Q: What does GGA-PBEsol give for ordered Hf0.25Zr0.75S2 in C2/m?
A: The volume is 18.4 Å³/atom.

Q: What does PET-OMat-S (machine-learned potential) give for WGeSi in I4mm (-1% biaxial strain in the (001) plane)?
A: The volume is 14.3 Å³/atom.

In the lab, AlCu (C2/m) shows a volume of 14.03 Å³/atom (diffraction).
Q: What does MACE-MPA-0 (machine-learned potential) give for eta2-AlCu in C2/m (initial structure: C2/m)?
A: The volume is 14.0 Å³/atom.

Q: What does MACE-MPA-0 (machine-learned potential) give for InGaNAs in Pm (biaxially strained by -0.5% in the (001) plane)?
A: The volume is 19.3 Å³/atom.

Q: What does PBE+D3(BJ) give for WMo3S6Se2 in P-6m2 (+0.75% uniaxial strain along [11-20])?
A: The volume is 17.9 Å³/atom.

Task: estimate the GGA-PBEsol result for In2Al3NP4 in R3m.
Answer: volume 20.2 Å³/atom

Q: What does GGA-PBE give for Dy3V4Ni9C2 in P6/mmm?
A: The volume is 13.4 Å³/atom.

Task: estimate the GGA-PBE result for Sn5C4Ge in R3m.
Answer: volume 19.5 Å³/atom